Computed values

crystal, space group, case, measured, method, remark, result
CuPt-ordered GaP0.5As0.5, -, P = 2 GPa, "GaP0.5As0.5 (alloy, F-43m) at ambient pressure: band gap 2.0 eV (300 K)", GLLB-SC, -, computed band gap 1.97 eV
Ca3Mg6BiSb2As3, No. 157, -, -, sX-LDA, -, computed band gap 1.08 eV
ordered In0.75Al0.25P0.5Sb0.5, No. 156, "biaxial ε∥ = +0.5%, (10-10) plane", -, B3PW91, doubtful, computed smallest direct gap 0.555 eV
ordered MgSn0.5Si0.5N2, No. 121, -, -, MACE-MPA-0+D3(BJ) (machine-learned potential), -, elastic constant C44 99.62 GPa; Poisson's ratio (Hill average) 0.284
Au2SnSb, No. 123, -1.6% axial strain in the [110] direction, -, HSE06, -, computed band gap 0.00 eV
Li3La3Pd2PtSi3, Imm2, -, -, B3LYP, -, computed smallest direct gap 0.990 eV
TiFeSb, No. 186, -, -, PBEsol, -, energy of formation -0.37 eV/atom
Mn3GaVSe8, No. 160, -, -, PBEsol, doubtful, volume 19.1 Å³/atom
TiSn3SSe7, No. 156, "+1.5% equibiaxial strain in (0001), other strain components zero", -, HSE06+D3, -, computed band gap 0.91 eV
Cu2NiSn, No. 123, -, "Cu2NiSn (alloy, Fm-3m): formation enthalpy -56.39 kJ/mol, or -0.1461 eV/atom (298 K, tin solution drop calorimetry)", MACE-MPA-0 (machine-learned potential), -, energy of formation -0.05 eV/atom
Cr2TaWN4, No. 156, -, -, r2SCAN, -, volume 11.2 Å³/atom
ScNbCoSi2, No. 12, -, -, PBEsol, -, volume 14.6 Å³/atom